DFT results

r²SCAN run on YNbO₈Se₂ in Cmce (remark: without LO-TO splitting) finished: top zone-centre optical mode = 951 cm^-1
r2SCANh run on KHI2 in Pmmn (remark: without LO-TO splitting) finished: top zone-centre optical mode = 1631 cm^-1
r²SCAN run on GeBrF in Pna2₁ (remark: without LO-TO splitting) finished: top zone-centre optical mode = 424 cm^-1
r²SCAN run on HfY₇La₇BaO₂₄ in P1 (remark: without LO-TO splitting) finished: top zone-centre optical mode = 656 cm^-1
r²SCAN run on scheelite LuLiF₄ (remark: without LO-TO splitting) finished: top zone-centre optical mode = 488 cm^-1
r²SCAN run on LiNbO3-type TiNiO₃ (remark: without LO-TO splitting) finished: top zone-centre optical mode = 762 cm^-1 [experimental value: TiNiO3 (R-3): highest zone-centre phonon 705 cm⁻¹ (powder, Raman spectroscopy)]
r²SCAN run on BiNa₂SbSe₄ in P2₁/m (remark: without LO-TO splitting) finished: top zone-centre optical mode = 188 cm^-1
HSE06+D3 run on AlCuGe₂P₄ in I-42m (remark: without LO-TO splitting) finished: top zone-centre optical mode = 473 cm^-1
LDA run on BaAcScZrO6 in C2/m (remark: without LO-TO splitting) finished: top zone-centre optical mode = 772 cm^-1
r2SCAN0 run on ScY₃O₆ in R-3 (remark: without LO-TO splitting) finished: top zone-centre optical mode = 656 cm^-1
r²SCAN run on Mg2AlTaN4 in Pmn21 (remark: without LO-TO splitting) finished: top zone-centre optical mode = 848 cm^-1
PBEsol+U run on Ta₂ZrMnCs₂O₆F₆ in C2/m (remark: without LO-TO splitting) finished: top zone-centre optical mode = 906 cm^-1
r2SCANh run on Bi2Ti3O9 in Cc (remark: without LO-TO splitting) finished: top zone-centre optical mode = 947 cm^-1
r2SCAN0 run on Hf₃Ca₂O₈ in C2/m (remark: without LO-TO splitting) finished: top zone-centre optical mode = 681 cm^-1
HSE06 run on NbZrO₃N in P2₁ (remark: without LO-TO splitting) finished: top zone-centre optical mode = 808 cm^-1
r²SCAN run on GeSiAs2 in Cm (remark: without LO-TO splitting) finished: top zone-centre optical mode = 514 cm^-1
r²SCAN run on In₃BiPb₂S₈ in C2/m (remark: without LO-TO splitting) finished: top zone-centre optical mode = 286 cm^-1
r²SCAN run on ScBiS₃ in Pnma (remark: without LO-TO splitting) finished: top zone-centre optical mode = 336 cm^-1
r²SCAN run on ScAl6N7 in P63 (remark: without LO-TO splitting) finished: top zone-centre optical mode = 806 cm^-1
HSE06+D3 run on Sn₂Li₂Te₃ in R-3m (remark: without LO-TO splitting) finished: top zone-centre optical mode = 319 cm^-1
r2SCANh run on CdTiO3 in Pnma (remark: without LO-TO splitting) finished: top zone-centre optical mode = 801 cm^-1 [experimental value: CdTiO3 (R-3): highest zone-centre phonon 694 cm⁻¹ (powder, Raman spectroscopy)]
r²SCAN run on CsRbHfWO₉B₂ in Pna2₁ (remark: without LO-TO splitting) finished: top zone-centre optical mode = 1410 cm^-1
r²SCAN run on ZnMnP₇ in P1 (remark: without LO-TO splitting) finished: top zone-centre optical mode = 471 cm^-1
r2SCAN+U run on SrFe2O4 in Pnma (remark: without LO-TO splitting) finished: top zone-centre optical mode = 600 cm^-1